Calculated properties

1. LaBiAl2O6 [P4/mmm]: LDA theoretical direct band gap 3.335 eV
2. Ag1 Sb1 Se1 Te1 [P3m1, no. 156], under biaxial strain of +1% in the (0001) plane: PW91 (remark: doubtful: the gap is so narrow that the bands may be crossed or inverted) theoretical direct band gap 0.336 eV
3. PbFBr [P4/nmm], on the lattice of PbFCl: HSE06@PBE theoretical direct band gap 3.396 eV
4. Sn3Se5Te, sheet: GGA-PBEsol (remark: doubtful: the gap is so narrow that the bands may be crossed or inverted) theoretical direct band gap 0.068 eV
5. Hf1 O6 Pb1 Sr2 [P4/mmm, no. 123]: HSE06@PBE theoretical direct band gap 3.269 eV
6. O4 Si1 Sn1 [C2/m, no. 12]: HSE06@PBE theoretical direct band gap 4.567 eV
7. Al1 As3 Ga2 [Imm2, no. 44], (001) biaxial strain, ε∥ = +1.5%, ε⊥ = 0: HSE06@PBE theoretical direct band gap 1.390 eV
8. lanthanum niobate [P-4m2, no. 115]: GGA-PBE theoretical direct band gap 2.059 eV [lab value: LaNbO4 (monoclinic fergusonite, C2/c): band gap 4.35 eV (powder, UV-vis diffuse reflectance)]
9. C1 F1 K3 O3 [R-3c, no. 167], under biaxial strain of -2% in the (10-10) plane: HSE06@PBE theoretical direct band gap 5.788 eV
10. Cd1 Li2 P2 Zn1 [R3m, no. 160], under biaxial strain of -2% in the (0001) plane: HSE06@PBE theoretical direct band gap 1.879 eV
11. As1 In2 P1 [R3m, no. 160]: HSE03 theoretical direct band gap 0.422 eV
12. yttrium scandate [R-3c, no. 167], same cell size and shape as BiScO3: HSE theoretical direct band gap 5.182 eV
13. C8 Si7 Sn1 [Pm, no. 6]: HSE06@PBE theoretical direct band gap 2.539 eV
14. 2H-copper aluminum oxide [P63/mmc, no. 194]: r2SCANh theoretical direct band gap 3.773 eV
15. Ge1 O8 Si2 Sn1 [Imm2, no. 44], (010) biaxial strain, ε∥ = +2%, ε⊥ = 0: GGA-PBEsol theoretical direct band gap 1.991 eV
16. Ga1 N5 Sc3 Y1 [Cm, no. 8]: GGA-PBEsol theoretical direct band gap 1.119 eV